Computed values

NbP2O6 (Pbca) was studied in PBEsol, where its atomic volume equals 13 Å3/atom. WSiC2 (P63mc) (-4.5% strain applied along the [0001] axis) was studied in PBE, where its atomic volume equals 12 Å3/atom. Within PET-OMat-S (machine-learned potential), the zinc tin bromide ZnSnBr6 (R-3) is found to have an atomic volume of 30 Å3/atom. MgZnSn2O6 (R3) (-1% biaxial strain in the (0001) plane) was studied in PBEsol, where its atomic volume equals 11 Å3/atom. Within r2SCAN+D3(BJ)-ATM+SOC, the indium gallium aluminum nitride InGaAl2N4 (P-6m2) (external pressure of 2 GPa) is found to have an atomic volume of 11 Å3/atom. NaAgF2 (P3m1) was studied in vdW-DF2, where its atomic volume equals 15 Å3/atom. Within PBE, the Ta-Ni-Al compound TaNiAl2 (I4/mmm) (external pressure of 4.5 GPa) is found to have an atomic volume of 14 Å3/atom. Within PBEsol, the hafnium zirconium oxide HfZr2O6 (Immm) (external pressure of 3 GPa) is found to have an atomic volume of 11 Å3/atom. ordered In0.25Ga0.75Se (P3m1) ((0001) biaxial strain, ε = -0.5%) was studied in SevenNet-l3i5+D3(BJ) (machine-learned potential), where its atomic volume equals 26 Å3/atom. CdMgSe2 (P3m1) was studied in PET-OMat-S (machine-learned potential), where its atomic volume equals 28 Å3/atom. Within SevenNet-l3i5 (machine-learned potential), WNbGe2Si2 (Cm) ((001) biaxial strain, ε = -2%) is found to have an atomic volume of 15 Å3/atom. Within PET-MAD-S 1.6 (machine-learned potential), SnZn2SiO6 (R3) is found to have an atomic volume of 10 Å3/atom. WMoS2Se2 (Pm) was studied in PBE+D3(BJ), where its atomic volume equals 18 Å3/atom. MgZn3O4 (Amm2) (+2.25% uniaxial strain along [001]) was studied in PBE, where its atomic volume equals 13 Å3/atom. zirconium silicon sulfide (P4/nmm) was studied in MACE-MPA-0+D3(BJ) (machine-learned potential), where its atomic volume equals 16 Å3/atom. Experimentally, it has a volume of 16.86 Å³/atom (diffraction). B2 AgSc was studied in MACE-MPA-0 (machine-learned potential), where its atomic volume equals 20 Å3/atom. Experimentally, it has a volume of 19.86 Å³/atom (diffraction).